Relaxed structures from a DFT study of interstitial Mn in BP (F-43m)

They can include metastable forms and reference structures, such as a clean host or a free molecule. Learned potentials proposed many of the starting structures, and made any amorphous part.

A periodic cell (B64MnP64, net moment 3 μB), relaxed in r2SCAN:
129
Lattice="-9.0723 0 9.0723 0 9.0723 9.0723 -9.0723 9.0723 0" pbc="T T T"
B -4.53 4.527 0.008
B -6.813 6.81 0.009
B -2.264 0.005 2.266
B -4.535 2.271 2.266
B -6.804 4.535 2.268
B -2.268 4.536 2.268
B -9.07 6.806 2.265
B -4.537 6.803 2.269
B -6.805 9.073 2.268
P -3.401 3.402 3.401
P -5.67 5.668 3.402
P -7.937 7.939 3.401
P -10.204 10.209 3.403
B -4.517 0.029 4.518
B -6.803 2.269 4.536
B -2.265 2.271 4.536
B -9.072 4.537 4.536
B -4.535 4.536 4.535
B -0.01 4.527 4.53
B -11.313 6.824 4.519
B -6.804 6.804 4.535
B -2.268 6.803 4.538
B -9.069 9.075 4.535
B -4.538 9.072 4.538
B -6.814 11.33 4.53
P -5.669 3.403 5.67
P -7.937 5.67 5.67
P -3.402 5.669 5.671
P -10.197 7.947 5.669
P -5.671 7.936 5.67
P -12.465 10.215 5.669
P -7.943 10.202 5.671
P -10.209 12.469 5.671
B -6.814 0.021 6.816
B -9.072 2.269 6.804
B -4.536 2.269 6.803
B -11.32 4.526 6.816
B -6.804 4.536 6.804
B -2.267 4.536 6.804
B -9.071 6.804 6.803
B -4.536 6.804 6.804
B -0.009 6.81 6.814
B -13.544 6.869 6.807
B -11.341 9.072 6.804
B -6.804 9.072 6.804
B -2.269 9.072 6.806
B -9.086 11.326 6.808
B -4.53 11.331 6.814
B -6.889 13.522 6.881
P -7.938 3.402 7.938
P -10.2 5.67 7.944
P -5.671 5.67 7.937
P -7.938 7.937 7.937
P -3.402 7.938 7.938
P -14.742 10.213 7.944
P -10.213 10.199 7.942
P -5.671 10.201 7.943
P -12.474 12.474 7.938
P -10.211 14.742 7.943
P -12.465 7.948 7.956
P -7.976 12.436 7.977
B -9.071 0.002 9.072
B -11.339 2.27 9.072
B -6.803 2.27 9.072
B -9.072 4.537 9.072
B -4.536 4.537 9.071
B -11.337 6.802 9.077
B -6.804 6.804 9.071
B -2.266 6.805 9.071
B -13.612 9.076 9.078
B -9.073 9.068 9.074
B -4.536 9.075 9.07
B -11.344 11.338 9.074
B -6.807 11.326 9.087
B -9.085 13.607 9.086
P -10.205 3.403 10.206
P -12.472 5.669 10.21
P -7.944 5.67 10.201
P -14.743 7.94 10.21
P -10.209 7.936 10.207
P -5.669 7.946 10.199
P -17.01 10.209 10.206
P -12.477 10.204 10.209
P -7.942 10.199 10.214
P -3.401 10.208 10.204
P -14.742 12.469 10.202
P -10.213 12.471 10.212
P -5.67 12.469 10.21
P -12.468 14.744 10.199
P -7.943 14.742 10.211
P -10.205 17.012 10.204
B -9.071 2.27 11.341
B -6.817 4.525 11.319
B -9.078 6.803 11.337
B -4.519 6.823 11.315
B -11.342 9.07 11.343
B -6.804 9.071 11.342
B -13.61 11.337 11.339
B -9.075 11.338 11.345
B -11.34 13.611 11.34
P -14.738 14.746 12.376
P -10.209 5.669 12.472
P -12.475 7.937 12.477
P -7.956 7.946 12.468
P -14.743 10.203 12.472
P -10.21 10.205 12.478
P -5.669 10.214 12.466
P -17.009 12.475 12.474
P -12.465 12.461 12.467
P -7.939 12.473 12.475
P -10.199 14.745 12.467
P -12.468 17.017 12.469
B -13.554 13.604 13.55
B -6.811 6.859 13.55
B -9.078 9.076 13.613
B -11.339 11.336 13.613
P -10.21 7.94 14.745
P -12.473 10.203 14.745
P -7.943 10.212 14.744
P -10.201 12.47 14.744
P -12.376 14.751 14.74
P -14.734 17.111 14.739
P -14.769 12.416 14.768
P -17.068 14.715 14.769
Mn -14.755 14.734 14.761
P -10.206 10.207 17.009
P -12.472 12.475 17.009
P -17.01 17.013 17.01
P -14.768 14.716 17.066

A periodic cell (B64MnP64, charge +2, net moment 5 μB), relaxed in r2SCAN:
129
Lattice="-9.0723 0 9.0723 0 9.0723 9.0723 -9.0723 9.0723 0" pbc="T T T"
B -0.004 0.004 0.005
B -2.267 2.267 0.002
B -4.52 4.519 0.026
B -6.824 6.823 0.027
B -2.266 0.003 2.265
B -4.53 2.269 2.267
B -0.002 2.267 2.266
B -6.804 4.537 2.274
B -2.268 4.531 2.268
B -9.072 6.811 2.268
B -4.538 6.803 2.274
B -6.81 9.073 2.269
P -3.404 3.404 3.403
P -5.67 5.669 3.407
P -7.935 7.935 3.404
P -10.206 10.206 3.399
B -4.516 0.028 4.517
B -6.803 2.272 4.537
B -2.267 2.268 4.529
B -9.067 4.538 4.537
B -4.536 4.535 4.537
B -0.027 4.517 4.519
B -11.312 6.824 4.516
B -6.804 6.803 4.537
B -2.273 6.802 4.538
B -9.072 9.072 4.529
B -4.538 9.067 4.538
B -6.823 11.313 4.518
P -5.67 3.405 5.67
P -7.934 5.669 5.671
P -3.406 5.669 5.671
P -10.191 7.945 5.672
P -5.67 7.933 5.671
P -12.467 10.221 5.672
P -7.945 10.191 5.673
P -10.221 12.467 5.674
B -6.822 0.025 6.821
B -9.074 2.268 6.809
B -4.537 2.273 6.804
B -11.317 4.52 6.819
B -6.805 4.535 6.805
B -2.273 4.537 6.805
B -9.067 6.803 6.804
B -4.536 6.803 6.805
B -0.024 6.823 6.823
B -11.332 9.08 6.796
B -6.803 9.066 6.804
B -2.268 9.074 6.809
B -9.08 11.332 6.796
B -4.52 11.317 6.82
B -13.552 6.862 6.862
B -6.863 13.551 6.863
P -7.938 3.403 7.936
P -10.194 5.671 7.943
P -5.67 5.669 7.934
P -7.938 7.938 7.939
P -3.403 7.937 7.935
P -14.741 10.219 7.944
P -10.206 10.205 7.941
P -5.672 10.194 7.943
P -12.475 12.473 7.939
P -10.219 14.741 7.944
P -12.443 7.971 7.969
P -7.972 12.443 7.97
B -6.81 2.269 9.072
B -9.073 4.531 9.071
B -4.537 4.537 9.068
B -11.334 6.796 9.079
B -6.803 6.803 9.068
B -2.268 6.811 9.071
B -13.618 9.079 9.079
B -9.072 9.071 9.073
B -4.531 9.073 9.07
B -11.341 11.34 9.073
B -6.796 11.334 9.079
B -9.08 13.618 9.08
P -10.206 3.401 10.206
P -12.469 5.672 10.22
P -7.945 5.671 10.193
P -14.741 7.944 10.221
P -10.207 7.939 10.206
P -5.671 7.945 10.192
P -17.011 10.207 10.207
P -12.473 10.204 10.206
P -7.94 10.207 10.206
P -3.401 10.206 10.205
P -14.74 12.467 10.193
P -10.205 12.472 10.206
P -5.673 12.468 10.22
P -12.467 14.74 10.192
P -7.945 14.74 10.22
P -10.207 17.011 10.207
B -6.82 4.52 11.314
B -9.079 6.797 11.333
B -4.519 6.821 11.313
B -11.341 9.071 11.342
B -6.796 9.079 11.333
B -13.616 11.332 11.333
B -9.072 11.34 11.342
B -11.332 13.616 11.332
P -7.969 7.97 12.444
P -12.442 12.443 12.442
P -14.742 14.744 12.368
P -10.22 5.672 12.468
P -12.475 7.937 12.475
P -14.74 10.193 12.468
P -10.207 10.206 12.475
P -5.672 10.22 12.467
P -17.012 12.473 12.47
P -7.938 12.473 12.475
P -10.193 14.74 12.467
P -12.471 17.014 12.468
B -6.861 6.861 13.553
B -9.079 9.079 13.618
B -11.334 11.333 13.617
B -13.551 13.551 13.551
P -10.22 7.943 14.742
P -12.47 10.193 14.741
P -7.944 10.22 14.741
P -14.745 12.368 14.74
P -10.193 12.469 14.74
P -17.121 14.742 14.742
Mn -14.742 14.741 14.745
P -12.366 14.747 14.74
P -14.74 17.121 14.74
P -10.207 10.207 17.014
P -12.472 12.472 17.014
P -17.016 17.017 17.016
P -14.744 14.745 17.121

A periodic cell (B27MnP27, charge +2, net moment 5 μB), relaxed in HSE06:
55
Lattice="-6.8043 0 6.8043 0 6.8043 6.8043 -6.8043 6.8043 0" pbc="T T T"
B -2.249 2.247 0.03
B -4.556 4.553 0.029
B -6.804 6.802 0.02
B -2.252 0.02 2.259
B -4.534 2.269 2.276
B -0.02 2.251 2.258
B -6.784 4.55 2.259
B -2.27 4.532 2.276
B -4.551 6.78 2.259
P -3.402 3.4 3.399
P -5.666 5.663 3.404
P -7.942 7.942 3.403
B -2.272 2.27 4.54
B -4.532 4.53 4.54
B -6.804 6.802 4.526
B -4.558 0.018 4.562
B -6.786 2.245 4.562
B -9.016 4.591 4.598
B -0.018 4.556 4.563
B -2.246 6.783 4.562
B -4.592 9.014 4.598
P -5.667 3.402 5.663
P -7.911 5.695 5.692
P -3.404 5.664 5.663
P -10.205 7.94 5.663
P -5.697 7.91 5.692
P -7.941 10.203 5.662
B -4.551 2.253 6.79
B -6.804 4.524 6.806
B -2.253 4.548 6.79
B -9.083 6.803 6.806
B -4.526 6.802 6.805
B -6.805 9.081 6.806
P -10.206 10.205 7.833
P -7.939 3.405 7.939
P -10.201 5.666 7.939
P -5.699 5.698 7.905
P -12.471 7.938 7.938
P -7.909 7.907 7.905
P -3.408 7.938 7.939
P -5.669 10.199 7.939
P -7.941 12.47 7.939
B -4.598 4.596 9.016
B -9.011 9.009 9.016
B -6.804 6.802 9.087
P -7.941 5.664 10.201
P -10.199 7.823 10.205
P -5.667 7.941 10.2
P -12.585 10.212 10.204
Mn -10.206 10.205 10.22
P -7.828 10.197 10.204
P -10.214 12.586 10.204
P -7.933 7.931 12.482
P -12.479 12.479 12.482
P -10.206 10.204 12.593

A periodic cell (B27MnP27, charge +1), relaxed in HSE06 with forces of up to 0.10 eV/Å left:
55
Lattice="-6.8043 0 6.8043 0 6.8043 6.8043 -6.8043 6.8043 0" pbc="T T T"
B -0.031 2.246 2.259
B -2.291 4.529 2.277
B -4.576 6.79 2.26
P -3.424 3.398 3.403
P -5.694 5.666 3.402
P -7.958 7.933 3.402
B -2.291 2.264 4.542
B -4.558 4.53 4.542
B -6.827 6.798 4.54
B -0.032 4.545 4.558
B -9.054 4.575 4.583
B -2.275 6.786 4.559
B -4.6 9.027 4.586
P -5.693 3.398 5.67
P -7.942 5.682 5.689
P -3.425 5.664 5.67
P -10.228 7.934 5.67
P -5.71 7.915 5.688
P -7.96 10.2 5.67
B -4.573 2.249 6.799
B -6.825 4.524 6.814
B -2.274 4.545 6.8
B -9.103 6.8 6.813
B -4.55 6.798 6.813
B -0.022 6.799 6.81
B -6.826 9.075 6.813
B -2.275 9.052 6.823
B -4.574 11.351 6.823
P -7.959 3.397 7.938
P -10.229 5.666 7.94
P -5.705 5.679 7.926
P -12.499 7.93 7.932
P -7.948 7.921 7.924
P -3.424 7.933 7.939
P -10.229 10.202 7.857
P -5.693 10.202 7.939
P -7.957 12.472 7.933
B -4.591 4.569 9.033
B -9.059 9.028 9.038
B -6.827 6.8 9.092
B -2.272 6.81 9.064
B -4.556 9.07 9.082
B -6.818 11.352 9.064
P -7.961 5.663 10.206
P -10.232 7.853 10.208
P -5.691 7.935 10.206
P -12.574 10.193 10.211
Mn -10.229 10.206 10.187
P -7.884 10.206 10.209
P -10.222 12.55 10.208
B -4.572 6.811 11.362
B -6.815 9.053 11.362
P -7.959 7.932 12.475
P -12.498 12.472 12.475
P -10.231 10.2 12.556

A periodic cell (B27MnP27, net moment 3 μB), relaxed in HSE06:
55
Lattice="-6.8043 0 6.8043 0 6.8043 6.8043 -6.8043 6.8043 0" pbc="T T T"
B -2.271 0.01 2.265
B -0.038 2.247 2.265
B -6.81 4.548 2.265
B -2.294 4.529 2.274
B -4.577 6.784 2.266
P -3.424 3.397 3.403
P -5.696 5.669 3.406
P -7.956 7.93 3.406
B -2.291 2.262 4.544
B -4.557 4.532 4.544
B -0.036 4.537 4.549
B -2.281 6.787 4.546
B -9.015 4.609 4.581
B -6.826 6.799 4.553
B -4.638 8.989 4.582
P -5.694 3.399 5.669
P -7.941 5.685 5.705
P -3.422 5.667 5.668
P -10.23 7.931 5.668
P -5.712 7.913 5.706
P -7.958 10.2 5.669
B -4.574 2.25 6.792
B -6.819 4.528 6.824
B -2.274 4.544 6.792
B -9.1 6.806 6.823
B -4.552 6.792 6.823
B -0.022 6.799 6.804
B -6.833 9.07 6.824
B -2.285 9.067 6.809
B -4.564 11.336 6.809
P -10.228 10.201 7.833
P -7.962 3.394 7.937
P -10.233 5.663 7.936
P -5.694 5.67 7.941
P -12.5 7.932 7.933
P -7.959 7.929 7.941
P -3.419 7.936 7.936
P -5.69 10.204 7.937
P -7.956 12.471 7.933
B -4.58 4.548 9.041
B -9.072 9.052 9.041
B -6.826 6.799 9.086
B -4.554 9.07 9.078
P -7.962 5.662 10.204
P -10.254 7.852 10.216
P -5.69 7.937 10.204
P -12.579 10.179 10.215
Mn -10.229 10.201 10.216
P -7.877 10.224 10.215
P -10.203 12.552 10.216
B -4.567 6.812 11.351
B -6.812 9.062 11.353
P -7.962 7.937 12.464
P -10.229 10.201 12.509
P -12.495 12.466 12.464

A periodic cell (B27MnP27, charge -1, net moment 2 μB), relaxed in HSE06:
55
Lattice="-6.8043 0 6.8043 0 6.8043 6.8043 -6.8043 6.8043 0" pbc="T T T"
B -2.263 2.262 0.013
B -4.541 4.538 0.013
B -6.804 6.802 0.003
B -4.536 2.266 2.274
B -6.798 4.543 2.268
B -2.268 4.535 2.275
B -9.062 6.811 2.267
B -4.547 6.794 2.268
B -6.81 9.062 2.268
P -3.402 3.4 3.402
P -5.674 5.671 3.398
P -7.934 7.934 3.397
B -6.798 2.266 4.546
B -4.537 4.535 4.543
B -11.341 6.809 4.546
B -6.805 6.802 4.544
B -2.267 6.795 4.547
B -9.072 9.069 4.543
B -6.81 11.339 4.546
B -9.033 4.576 4.596
B -4.573 9.03 4.599
P -5.672 3.398 5.67
P -7.931 5.675 5.677
P -3.4 5.669 5.67
P -10.209 7.935 5.671
P -5.678 7.929 5.676
P -7.937 10.207 5.67
B -4.541 2.262 6.802
B -6.803 4.536 6.814
B -2.263 4.538 6.802
B -9.07 6.804 6.814
B -4.537 6.801 6.813
B -6.806 9.07 6.813
P -7.937 3.397 7.936
P -10.211 5.669 7.935
P -5.671 5.67 7.935
P -12.473 7.937 7.934
P -7.936 7.936 7.936
P -3.397 7.936 7.935
P -10.207 10.204 7.877
P -5.672 10.208 7.936
P -7.939 12.471 7.934
B -4.571 4.573 9.048
B -9.04 9.03 9.048
B -6.804 6.802 9.079
P -7.938 5.669 10.21
P -10.214 7.874 10.196
P -5.671 7.937 10.21
P -12.533 10.199 10.196
Mn -10.206 10.205 10.195
P -7.879 10.212 10.198
P -10.198 12.535 10.196
P -7.942 7.94 12.467
P -10.207 10.203 12.535
P -12.471 12.469 12.468

A periodic cell (B27MnP27, charge +3, net moment 2 μB), relaxed in HSE06 with forces of up to 0.12 eV/Å left:
55
Lattice="-6.8043 0 6.8043 0 6.8043 6.8043 -6.8043 6.8043 0" pbc="T T T"
B -6.804 6.803 0.01
B -2.251 0.026 2.244
B -0.015 2.249 2.245
B -6.789 4.551 2.246
B -4.553 6.775 2.245
B -4.534 2.272 2.272
B -2.271 4.529 2.272
P -3.402 3.4 3.404
P -5.668 5.66 3.411
P -7.94 7.944 3.411
B -2.271 2.272 4.537
B -4.533 4.529 4.536
B -6.804 6.802 4.515
B -4.557 0.023 4.559
B -6.789 2.248 4.563
B -9.001 4.619 4.553
B -0.015 4.553 4.563
B -2.248 6.778 4.559
B -4.607 8.986 4.553
P -5.665 3.406 5.675
P -7.904 5.704 5.711
P -3.407 5.661 5.673
P -10.202 7.944 5.673
P -5.704 7.901 5.711
P -7.943 10.2 5.675
B -4.557 2.245 6.794
B -9.054 2.252 6.804
B -6.801 4.522 6.807
B -2.247 4.555 6.795
B -9.087 6.806 6.806
B -4.521 6.799 6.806
B -6.808 9.082 6.807
B -4.554 11.353 6.804
P -10.207 10.204 7.839
P -7.94 3.407 7.942
P -10.199 5.658 7.939
P -5.687 5.692 7.932
P -12.476 7.93 7.94
P -7.921 7.912 7.932
P -3.409 7.947 7.939
P -5.668 10.198 7.941
P -7.937 12.479 7.94
B -4.561 4.567 9.013
B -9.048 9.038 9.013
B -6.804 6.802 9.092
P -7.939 5.66 10.203
P -10.218 7.819 10.224
P -5.669 7.945 10.203
P -12.572 10.194 10.23
Mn -10.206 10.204 10.233
P -7.841 10.215 10.231
P -10.194 12.59 10.225
P -7.932 7.926 12.481
P -10.206 10.205 12.549
P -12.481 12.483 12.481

A periodic cell (B27MnP27, charge -3), relaxed in HSE06:
55
Lattice="-6.8043 0 6.8043 0 6.8043 6.8043 -6.8043 6.8043 0" pbc="T T T"
B -6.804 6.802 0.008
B -2.266 4.537 2.272
B -4.528 6.809 2.285
B -6.795 9.08 2.286
P -3.402 3.4 3.401
P -5.679 5.676 3.405
P -7.931 7.928 3.405
B -6.814 2.276 4.537
B -4.539 4.539 4.547
B -11.334 6.796 4.537
B -2.274 6.808 4.537
B -9.069 9.066 4.547
B -6.795 11.328 4.537
B -9.022 4.591 4.639
B -6.804 6.803 4.556
B -4.576 9.006 4.637
P -5.676 3.404 5.675
P -7.942 5.664 5.653
P -3.404 5.674 5.675
P -10.205 7.931 5.675
P -5.665 7.942 5.653
P -7.932 10.201 5.676
B -6.809 4.554 6.807
B -9.052 6.798 6.805
B -4.557 6.808 6.804
B -11.334 9.079 6.82
B -6.8 9.051 6.808
B -9.079 11.331 6.819
B -4.524 11.325 6.801
P -7.93 3.405 7.926
P -10.203 5.674 7.924
P -5.671 5.669 7.922
P -12.468 7.943 7.945
P -7.94 7.938 7.924
P -3.405 7.93 7.924
P -10.207 10.205 7.937
P -5.677 10.2 7.925
P -7.945 12.465 7.944
B -4.607 4.612 9.041
B -9.008 8.993 9.045
B -6.804 6.803 9.053
B -4.538 9.067 9.076
B -6.813 11.329 9.089
B -9.082 13.599 9.089
P -7.933 5.672 10.206
P -10.197 7.934 10.198
P -5.675 7.934 10.206
P -12.471 10.217 10.193
Mn -10.208 10.212 10.195
P -7.941 10.195 10.196
P -10.218 12.474 10.197
P -7.947 7.946 12.466
P -10.204 10.203 12.475
P -12.465 12.462 12.465
B -9.082 9.083 13.606

A periodic cell (B27MnP27, charge -3), relaxed in HSE06 with forces of up to 0.16 eV/Å left:
55
Lattice="-6.8043 0 6.8043 0 6.8043 6.8043 -6.8043 6.8043 0" pbc="T T T"
B -2.269 2.266 0.011
B -4.535 4.535 0.012
B -6.804 6.802 0.008
B -2.273 0.001 2.272
B -4.534 2.264 2.281
B -0.009 2.266 2.273
B -6.795 4.534 2.273
B -2.27 4.537 2.281
B -4.531 6.8 2.272
P -3.402 3.4 3.394
P -5.666 5.672 3.4
P -7.943 7.933 3.399
B -4.529 4.537 4.548
B -11.343 6.81 4.546
B -6.804 6.803 4.543
B -2.265 6.795 4.546
B -9.08 9.067 4.548
B -6.796 2.261 4.553
B -9.029 4.574 4.618
B -4.579 9.03 4.617
B -6.812 11.344 4.553
P -5.665 3.401 5.672
P -7.937 5.669 5.662
P -3.404 5.67 5.666
P -10.204 7.935 5.666
P -5.672 7.936 5.662
P -7.943 10.204 5.672
B -6.806 4.543 6.81
B -2.275 4.535 6.809
B -9.063 6.801 6.81
B -4.545 6.804 6.81
B -11.334 9.07 6.809
B -6.802 9.063 6.81
P -7.938 3.406 7.926
P -10.201 5.671 7.926
P -5.678 5.671 7.922
P -12.472 7.942 7.937
P -7.93 7.934 7.923
P -3.407 7.934 7.926
P -10.207 10.205 7.901
P -5.67 10.199 7.927
P -7.941 12.467 7.937
B -4.597 4.596 9.057
B -6.804 6.803 9.071
B -9.012 9.008 9.058
P -7.934 5.673 10.202
P -10.197 7.891 10.198
P -5.674 7.932 10.202
P -12.531 10.217 10.198
Mn -10.206 10.206 10.191
P -7.881 10.192 10.199
P -10.215 12.518 10.197
P -7.94 7.941 12.463
P -10.206 10.205 12.517
P -12.473 12.468 12.463

A periodic cell (B27MnP27, charge -2, net moment 1 μB), relaxed in HSE06 with forces of up to 0.19 eV/Å left:
55
Lattice="-6.8043 0 6.8043 0 6.8043 6.8043 -6.8043 6.8043 0" pbc="T T T"
B -2.27 2.269 0.005
B -4.534 4.532 0.005
B -6.804 6.802 0.01
B -2.27 0.007 2.269
B -0.01 2.269 2.27
B -6.795 4.532 2.27
B -2.266 4.537 2.272
B -4.535 6.794 2.269
P -3.402 3.4 3.393
P -5.672 5.671 3.399
P -7.937 7.934 3.399
B -4.535 4.534 4.545
B -6.804 6.802 4.547
B -2.264 6.794 4.55
B -9.074 9.072 4.544
B -6.793 2.261 4.551
B -0.012 4.539 4.551
B -9.029 4.572 4.61
B -11.345 6.811 4.55
B -4.58 9.033 4.61
P -5.667 3.403 5.675
P -7.938 5.67 5.66
P -3.404 5.666 5.675
P -10.204 7.939 5.674
P -5.67 7.935 5.66
P -7.941 10.202 5.675
B -6.808 4.543 6.806
B -9.064 6.801 6.808
B -4.544 6.804 6.808
B -11.339 9.072 6.813
B -6.8 9.062 6.807
B -9.074 11.337 6.813
P -7.941 3.404 7.922
P -10.202 5.667 7.923
P -5.674 5.672 7.922
P -12.471 7.941 7.942
P -7.934 7.933 7.922
P -3.406 7.938 7.923
P -10.206 10.204 7.912
P -5.667 10.201 7.923
P -7.942 12.468 7.942
B -4.596 4.598 9.069
B -6.804 6.803 9.066
B -9.013 9.007 9.069
B -4.538 9.068 9.076
P -7.939 5.67 10.203
P -10.194 7.881 10.197
P -5.669 7.935 10.203
P -12.533 10.215 10.204
Mn -10.206 10.205 10.192
P -7.88 10.194 10.204
P -10.218 12.528 10.197
P -7.942 7.941 12.468
P -10.206 10.205 12.51
P -12.471 12.468 12.468

A periodic cell (B27MnP27, charge +1, net moment 2 μB), relaxed in HSE06 with forces of up to 0.21 eV/Å left:
55
Lattice="-6.8043 0 6.8043 0 6.8043 6.8043 -6.8043 6.8043 0" pbc="T T T"
B -2.268 0.013 2.258
B -0.026 2.244 2.26
B -2.288 4.529 2.28
B -4.58 6.782 2.259
P -3.424 3.397 3.402
P -5.7 5.666 3.405
P -7.953 7.932 3.404
B -2.287 2.265 4.538
B -4.56 4.53 4.538
B -0.026 4.541 4.553
B -9.034 4.605 4.592
B -6.826 6.799 4.55
B -2.277 6.788 4.551
B -4.619 8.992 4.594
P -5.698 3.4 5.664
P -7.938 5.69 5.712
P -3.427 5.666 5.661
P -10.225 7.933 5.66
P -5.715 7.907 5.714
P -7.954 10.199 5.664
B -4.577 2.245 6.778
B -6.82 4.523 6.822
B -2.27 4.549 6.779
B -9.11 6.805 6.821
B -4.543 6.793 6.822
B -0.021 6.799 6.807
B -6.834 9.074 6.822
B -2.277 9.061 6.82
B -4.571 11.343 6.822
P -10.228 10.201 7.811
P -7.957 3.398 7.943
P -10.227 5.66 7.943
P -5.698 5.675 7.935
P -12.496 7.93 7.928
P -7.955 7.922 7.935
P -3.424 7.94 7.942
P -5.696 10.201 7.943
P -7.96 12.473 7.927
B -4.559 4.547 9.013
B -9.091 9.053 9.014
B -6.825 6.799 9.089
B -4.56 9.07 9.084
B -6.822 11.355 9.064
P -7.957 5.663 10.205
P -10.259 7.847 10.223
P -5.696 7.937 10.206
P -12.567 10.17 10.232
Mn -10.23 10.202 10.2
P -7.889 10.231 10.23
P -10.199 12.557 10.223
B -4.572 6.812 11.355
B -6.823 9.058 11.358
P -7.962 7.932 12.472
P -10.23 10.201 12.541
P -12.495 12.47 12.472

A periodic cell (B27MnP27, charge +1, net moment 4 μB), relaxed in HSE06 with forces of up to 0.10 eV/Å left:
55
Lattice="-6.8043 0 6.8043 0 6.8043 6.8043 -6.8043 6.8043 0" pbc="T T T"
B -0.04 2.253 2.259
B -2.293 4.529 2.277
B -4.571 6.782 2.26
P -3.424 3.398 3.403
P -5.691 5.663 3.401
P -7.962 7.936 3.401
B -2.292 2.264 4.542
B -4.556 4.53 4.542
B -6.826 6.799 4.533
B -4.573 0.011 4.561
B -6.809 2.25 4.563
B -0.039 4.544 4.563
B -9.024 4.599 4.588
B -2.275 6.784 4.561
B -4.629 9 4.589
P -5.692 3.401 5.668
P -7.934 5.693 5.695
P -3.425 5.664 5.668
P -10.227 7.934 5.668
P -5.719 7.905 5.695
P -7.961 10.197 5.668
B -4.575 2.249 6.786
B -6.823 4.528 6.816
B -2.273 4.546 6.787
B -9.1 6.803 6.815
B -4.552 6.796 6.815
B -0.022 6.799 6.815
B -6.829 9.071 6.816
B -2.279 9.06 6.825
B -4.569 11.342 6.825
P -10.228 10.201 7.821
P -7.962 3.402 7.938
P -10.225 5.662 7.937
P -5.708 5.684 7.926
P -12.497 7.934 7.935
P -7.944 7.915 7.926
P -3.428 7.936 7.938
P -5.69 10.197 7.939
P -7.96 12.469 7.935
B -4.588 4.556 9.014
B -9.064 9.043 9.014
B -6.826 6.799 9.089
B -2.278 6.816 9.064
B -4.555 9.07 9.082
B -6.809 11.346 9.064
P -7.962 5.661 10.204
P -10.234 7.838 10.217
P -5.69 7.937 10.203
P -12.593 10.197 10.218
Mn -10.229 10.202 10.225
P -7.863 10.206 10.218
P -10.223 12.565 10.217
P -7.96 7.935 12.478
P -10.228 10.201 12.548
P -12.496 12.469 12.478

A periodic cell (B27MnP27, net moment 1 μB), relaxed in HSE06:
55
Lattice="-6.8043 0 6.8043 0 6.8043 6.8043 -6.8043 6.8043 0" pbc="T T T"
B -0.025 2.25 2.263
B -2.289 4.531 2.278
B -4.572 6.79 2.264
P -3.424 3.397 3.402
P -5.697 5.667 3.398
P -7.956 7.931 3.398
B -2.288 2.263 4.54
B -4.56 4.532 4.54
B -6.825 6.8 4.544
B -0.026 4.537 4.552
B -9.06 4.572 4.603
B -2.284 6.79 4.551
B -4.591 9.027 4.603
P -5.694 3.397 5.669
P -7.946 5.678 5.686
P -3.424 5.665 5.668
P -10.228 7.934 5.668
P -5.703 7.92 5.687
P -7.958 10.202 5.669
B -4.568 2.253 6.794
B -6.824 4.527 6.815
B -2.28 4.541 6.794
B -9.099 6.801 6.814
B -4.551 6.796 6.816
B -0.022 6.8 6.808
B -6.828 9.07 6.814
B -2.283 9.06 6.823
B -4.568 11.344 6.825
P -7.959 3.395 7.939
P -10.23 5.665 7.94
P -5.697 5.67 7.933
P -12.496 7.932 7.932
P -7.954 7.928 7.933
P -3.422 7.934 7.94
P -10.228 10.201 7.856
P -5.695 10.204 7.94
P -7.962 12.471 7.932
B -4.577 4.563 9.031
B -9.073 9.035 9.033
B -6.826 6.8 9.083
B -2.278 6.808 9.068
B -4.56 9.068 9.082
B -6.824 11.348 9.068
P -7.958 5.666 10.209
P -10.236 7.864 10.204
P -5.695 7.934 10.21
P -12.56 10.189 10.211
Mn -10.231 10.203 10.188
P -7.897 10.211 10.209
P -10.219 12.54 10.208
B -4.565 6.809 11.356
B -6.823 9.062 11.358
P -7.965 7.935 12.472
P -10.229 10.204 12.547
P -12.493 12.468 12.472

A periodic cell (B27MnP27, charge +2, net moment 5 μB), relaxed in DD-RSH-CAM with forces of up to 0.16 eV/Å left:
55
Lattice="-6.8043 0 6.8043 0 6.8043 6.8043 -6.8043 6.8043 0" pbc="T T T"
B -2.247 2.245 0.034
B -4.558 4.555 0.033
B -6.804 6.802 0.021
B -2.251 0.023 2.258
B -0.023 2.249 2.257
B -4.533 2.27 2.277
B -2.271 4.531 2.277
B -6.781 4.551 2.258
B -4.553 6.778 2.258
P -3.402 3.4 3.399
P -5.666 5.663 3.404
P -7.942 7.942 3.404
B -2.272 2.27 4.54
B -4.532 4.53 4.54
B -6.804 6.802 4.527
B -4.56 0.022 4.565
B -6.783 2.242 4.565
B -9.011 4.596 4.604
B -0.021 4.559 4.566
B -2.243 6.779 4.565
B -4.597 9.009 4.604
P -5.667 3.403 5.662
P -7.908 5.699 5.694
P -3.405 5.664 5.662
P -10.203 7.941 5.663
P -5.701 7.906 5.694
P -7.941 10.202 5.662
B -4.553 2.25 6.788
B -6.804 4.524 6.806
B -2.251 4.55 6.787
B -9.083 6.802 6.806
B -4.525 6.803 6.806
B -6.804 9.082 6.806
P -10.206 10.205 7.822
P -7.939 3.406 7.939
P -10.2 5.666 7.939
P -5.704 5.702 7.899
P -12.471 7.938 7.938
P -7.905 7.903 7.899
P -3.409 7.938 7.939
P -5.669 10.199 7.939
P -7.941 12.47 7.939
B -4.605 4.604 9.009
B -9.004 9.001 9.009
B -6.804 6.802 9.088
P -7.941 5.664 10.199
P -10.197 7.813 10.204
P -5.667 7.941 10.198
P -12.594 10.214 10.204
Mn -10.206 10.205 10.216
P -7.818 10.195 10.204
P -10.216 12.596 10.204
P -7.933 7.93 12.483
P -12.48 12.479 12.483
P -10.206 10.204 12.602
